compound & symmetry & expt. & theory & remark & volume [Å³ per atom] \\
\hline
Sc4InSeS2 & P2/m & - & HISS & - & 19.9 \\
MgNi2Sb & Fm-3m & volume = 13.84 Å³/atom (diffraction) & MACE-MPA-0 (machine-learned potential) & - & 14.9 \\
Co$_4$MoNbTi$_6$ & I4/mmm, No. 139 & - & DFT-r2SCAN & - & 14.1 \\
Ba$_2$BrClCuO$_2$ & Fmm2, No. 42 & - & DFT (LDA) & - & 19.5 \\
MgSn$_2$Te$_4$Zn & Fmm2, No. 42 & - & PET-OMAD-S (machine-learned potential) & - & 37.0 \\
AlGaN$_3$Y & Imm2, No. 44 & - & DFT-PBEsol & - & 13.0 \\
Sc4C2SSe & P-6m2 & - & MACE-MPA-0 (machine-learned potential) & - & 15.9 \\
Mg$_2$N$_3$Ta & C2/c, No. 15 & - & DFT-r2SCAN & - & 12.2 \\
F$_6$Mg$_2$Sr & P$\bar{3}$1m, No. 162 & - & DFT-PBEsol & - & 13.6 \\
CsKZn2SbP & C2/m & - & DFT-r2SCAN & - & 30.0 \\
Ni5O8 & C2/m & - & PET-OMat-S (machine-learned potential) & not the ground state & 9.8 \\
BiNa$_3$Sb$_2$Sr$_3$ & P$\bar{6}$2m, No. 189 & - & PET-OMat-S (machine-learned potential) & - & 33.0 \\